Relaxed structures from a DFT study of Ge on As's site in GaAs (F-43m)

They can include metastable forms and reference structures, such as a clean host or a free molecule. Learned potentials proposed many of the starting structures, and made any amorphous part.

A periodic cell (As26Ga27Ge, charge -1), relaxed in DD-RSH-CAM:
54
Lattice="-8.502 0 8.502 0 8.502 8.502 -8.502 8.502 0" pbc="T T T"
Ga -5.666 2.841 2.832
Ga -8.51 5.681 2.842
Ga -11.326 8.496 2.838
As -7.071 7.093 4.247
As -4.247 4.263 4.25
As -9.922 9.931 4.255
Ga -8.501 2.834 5.688
Ga -2.832 2.835 5.665
Ga -5.682 5.674 5.664
Ga -14.163 8.497 5.674
Ga -8.506 8.496 5.657
As -7.061 4.249 7.089
As -9.91 7.078 7.089
As -4.243 7.086 7.078
As -12.744 9.93 7.077
As -7.085 9.921 7.079
As -9.915 12.764 7.082
Ga -11.314 2.835 8.501
Ga -8.497 5.649 8.503
Ga -14.16 5.682 8.494
Ga -16.959 8.536 8.545
Ga -11.342 8.497 8.496
Ga -5.662 8.502 8.496
Ga -14.189 11.299 8.524
Ga -8.5 11.342 8.501
Ga -11.333 14.175 8.513
As -9.911 4.25 9.94
As -12.752 7.094 9.931
As -7.082 7.085 9.917
Ge -15.584 9.942 9.916
As -9.921 9.922 9.917
As -4.243 9.921 9.92
As -12.753 12.754 9.9
As -7.084 12.768 9.919
As -9.916 15.594 9.906
Ga -11.335 5.676 11.32
Ga -14.211 8.539 11.291
Ga -8.502 8.503 11.338
Ga -16.976 11.3 11.312
Ga -11.353 11.338 11.337
Ga -14.171 14.154 11.333
As -12.759 9.901 12.744
As -15.602 12.753 12.749
As -12.754 15.579 12.749
As -9.92 7.088 12.758
As -7.08 9.923 12.758
As -9.915 12.742 12.754
Ga -11.334 8.525 14.168
Ga -14.166 11.336 14.151
Ga -16.986 14.177 14.17
Ga -11.333 14.163 14.17
As -9.907 9.899 15.597
As -12.75 12.743 15.588
As -15.594 15.595 15.59

A periodic cell (As26Ga27Ge, charge +1, net moment 2 μB), relaxed in DD-RSH-CAM with forces of up to 0.12 eV/Å left:
54
Lattice="-8.502 0 8.502 0 8.502 8.502 -8.502 8.502 0" pbc="T T T"
Ga -8.488 5.678 2.835
Ga -0.037 2.839 2.851
As -4.253 4.252 4.246
As -7.077 7.09 4.253
As -9.932 9.894 4.269
Ga -2.833 2.865 5.665
Ga -11.332 5.665 5.669
Ga -5.664 5.677 5.665
Ga -8.495 8.499 5.681
Ga -2.834 8.496 5.667
Ga -5.662 11.335 5.681
As -7.09 4.246 7.078
As -9.915 7.071 7.085
As -4.256 7.085 7.09
As -12.731 9.892 7.067
As -7.082 9.917 7.089
As -9.907 12.751 7.093
Ga -5.647 2.838 8.456
Ga -14.166 5.678 8.51
Ga -8.499 5.667 8.505
Ga -2.83 5.68 8.489
Ga -11.318 8.5 8.506
Ga -5.672 8.506 8.508
Ga -8.491 11.338 8.508
Ga -2.848 11.34 8.502
As -9.925 4.246 9.913
As -12.745 7.089 9.919
As -7.084 7.078 9.918
Ge -15.573 9.901 9.937
As -9.908 9.918 9.918
As -4.255 9.918 9.919
As -12.749 12.737 9.928
As -7.08 12.755 9.919
As -9.911 15.595 9.928
Ga -11.339 5.68 11.341
Ga -5.673 5.666 11.33
Ga -8.494 8.507 11.33
Ga -2.85 8.503 11.335
Ga -11.317 11.335 11.34
Ga -5.669 11.339 11.332
Ga -14.141 8.538 11.362
As -9.911 7.085 12.746
As -7.082 9.918 12.747
As -9.912 12.76 12.748
As -12.728 9.925 12.772
As -15.579 12.739 12.756
As -12.75 15.567 12.751
Ga -5.666 8.501 14.148
Ga -8.509 5.68 14.169
Ga -8.501 11.339 14.154
As -9.942 9.931 15.562
As -12.753 12.758 15.588
As -15.575 15.592 15.588
Ga -8.53 8.547 16.962

A periodic cell (As26Ga27Ge, charge +1), relaxed in DD-RSH-CAM:
54
Lattice="-8.502 0 8.502 0 8.502 8.502 -8.502 8.502 0" pbc="T T T"
Ga -8.502 5.681 2.836
As -4.253 4.233 4.246
As -9.897 9.896 4.233
As -7.071 7.071 4.254
Ga -2.833 2.856 5.666
Ga -11.332 5.673 5.668
Ga -5.663 5.68 5.663
Ga -8.482 8.505 5.669
As -7.089 4.251 7.076
As -9.922 7.092 7.078
As -4.247 7.074 7.082
As -12.768 9.893 7.102
As -7.077 9.914 7.089
As -9.913 12.732 7.089
Ga -8.486 0.03 8.505
Ga -5.682 2.898 8.515
Ga -14.164 5.681 8.498
Ga -8.507 5.684 8.494
Ga -2.828 5.679 8.496
Ga -11.332 8.505 8.52
Ga -5.665 8.502 8.502
Ga -8.49 11.337 8.51
As -9.923 4.251 9.913
As -12.747 7.072 9.93
As -7.083 7.073 9.918
Ge -15.586 9.874 9.919
As -9.911 9.914 9.924
As -4.252 9.915 9.913
As -12.744 12.752 9.927
As -7.081 12.757 9.919
As -9.921 15.571 9.907
Ga -8.478 2.9 11.319
Ga -11.339 5.679 11.338
Ga -5.657 5.687 11.343
Ga -14.178 8.533 11.328
Ga -8.5 8.501 11.336
Ga -2.831 8.507 11.317
Ga -11.334 11.334 11.342
Ga -5.674 11.337 11.327
As -7.088 9.915 12.748
As -9.92 7.075 12.754
As -12.745 9.905 12.758
As -9.919 12.746 12.755
As -15.576 12.755 12.762
As -12.741 15.594 12.759
Ga -8.504 5.679 14.171
Ga -11.335 8.52 14.169
Ga -5.682 8.505 14.166
Ga -14.16 11.335 14.17
Ga -8.508 11.335 14.17
As -9.922 9.902 15.581
As -12.746 12.747 15.584
As -15.596 15.569 15.579
Ga -11.331 11.335 16.996
